Calculated properties

[G0W0+BSE] ZnO2 [Pa-3], +1% biaxial strain in the (110) plane, other dimensions held (remark: doubtful: the k-points may have missed a band edge, or a crossing of bands): energy of the lowest bright exciton = 4.477 eV
[PBEsol] Au [Fm-3m]: bulk modulus = 175 GPa [expt.: bulk modulus = 173 GPa (fcc, 293 K, adiabatic, from elastic moduli)]
[r2SCAN+rVV10] tetragonal Co₂MgMn [#123], ε_biax = -0.75% in the (001) plane: volume = 12.3 Å³ per atom
[HSE06] tetragonal I₃Li₂Tl [#115], under an applied pressure of 4 GPa: calculated band gap = 3.21 eV
[HSE06] hexagonal dilithium peroxide [#187], +4.5% shear deformation between [0001] and [11-20]: calculated band gap = 4.12 eV [expt.: unstrained LiO (P63/mmc): optical gap = 3.0 eV (powder, 295 K, UV/Vis diffuse reflectance)]
[BEEF-vdW] hexagonal Cd₂Y [#191]: volume = 25.3 Å³ per atom [expt.: Cd2Y (P-3m1): volume = 24.09 Å³/atom (diffraction)]
[BEEF-vdW] Cs2Pb2I3Cl2Br [Amm2]: volume = 45.5 Å³ per atom
[HSE06] trigonal AsCsGe [#156]: calculated band gap = 0.51 eV
[rVV10] Ti2GeAsTe2 [P-4m2]: volume = 22.4 Å³ per atom
[LDA] rhombohedral CuSe₂Y [#166]: calculated smallest direct gap = 2.027 eV
[SG4] tetragonal Mg₅S₄Te [#119], ε_biax = -2% in the (001) plane (remark: without LO-TO splitting): top optical phonon = 395 cm⁻¹
[r2SCAN+D3(BJ)] monoclinic BrI₂Lu [#11]: static permittivity = 6.8
[PBEsol] cubic BLuRu₃ [#221]: bulk modulus = 220 GPa
[SG4] monoclinic Ag₆Ga [#12]: energy of formation = -0.03 eV per atom
[AM05] monoclinic CaGeK₂S₄Sn [#8]: volume = 26.2 Å³ per atom
[r2SCAN+rVV10] cubic Ni₄RhTa [#216], ε_biax = -1.5% in the (001) plane: volume = 11.6 Å³ per atom
[HSE06] tetragonal MgS₃Zn₂ [#115]: calculated band gap = 3.62 eV
[MS-B86bl] cubic PtRu₃ [#221], in the unit cell of Fe₃Pt: density of states within about 0.2 eV of the Fermi level = 0.840 states/eV per atom, mean Fermi velocity = 6.928 10⁵ m/s
[LDA] t-lanthanum orthoniobate: calculated band gap = 4.16 eV [expt.: LaNbO4 (monoclinic fergusonite, C2/c): band gap = 4.35 eV (powder, UV-vis diffuse reflectance)]
[r2SCAN] tetragonal Nb₂Pt [#140], under an applied pressure of 3 GPa: lowest optical phonon at the zone centre (negative if imaginary) = 89.44 cm⁻¹
[r2SCAN] orthorhombic Ca₄NPSe [#63]: mean electron mass = 0.39 electron masses
[r2SCAN] monoclinic Mg₂Se₃Sn₂Te [#8], ε_biax = -3% in the (100) plane: longest distance from Sn to its first shell of neighbours = 3.101 Å, strain normal to the (100) plane = 2.408 %
[PBEsol] trigonal As₄Au₂Ba₃Zn₂ [#164] (remark: doubtful: differences from other cells or methods may come from unequal k-meshes, smearings or other settings; without LO-TO splitting): top optical phonon = 193 cm⁻¹
[WC] BaZnSi3 [I4mm], on the lattice of BaZnAl3: density of states within about 0.2 eV of the Fermi level = 0.444 states/eV per atom
[PBEsol] beta-molybdenum monoboride [#63], ε_biax = -1.6% in the (001) plane: volume = 10.0 Å³ per atom [expt.: unstrained MoB (I41/amd): volume = 10.23 Å³/atom (diffraction)]
[r2SCAN] tetragonal AgCaO₄P [#82]: elastic Debye temperature = 184.0 K
[N12] tetragonal AuIn₂Sc₃ [#123]: volume = 20.9 Å³ per atom
[r2SCAN+rVV10] monoclinic GeSe₄Sn₃ [#8]: mean distance from Ge to its 3 nearest neighbours = 2.587 Å, mean distance from Sn to its 3 nearest neighbours = 2.741 Å
[vdW-DF-cx] InCdF3 [Pm-3m]: elastic constant C44 = 14.03 GPa, Poisson's ratio (Hill average) = 0.362, longitudinal speed of sound in a polycrystal = 4.418 km/s, transverse speed of sound in a polycrystal = 2.053 km/s, elastic Debye temperature = 267.5 K
[PBEsol] monoclinic RuSc₅ [#12]: elastic Debye temperature = 349.8 K
[r2SCAN] BaSiF6 [Fm-3m], +4.5% biaxial strain in the (001) plane, other dimensions held: mean distance to the nearest neighbour = 1.815 Å, shortest distance from Si to its first shell of neighbours = 1.701 Å, longest distance from Si to its first shell of neighbours = 1.709 Å
[r2SCAN+D3(BJ)] rhombohedral indium gallium zinc oxide [#160], ε_biax = -3% in the (0001) plane: calculated band gap = 1.73 eV [expt.: unstrained InGaZnO4 (R-3m): band gap = 3.27 eV (powder, optical gap)]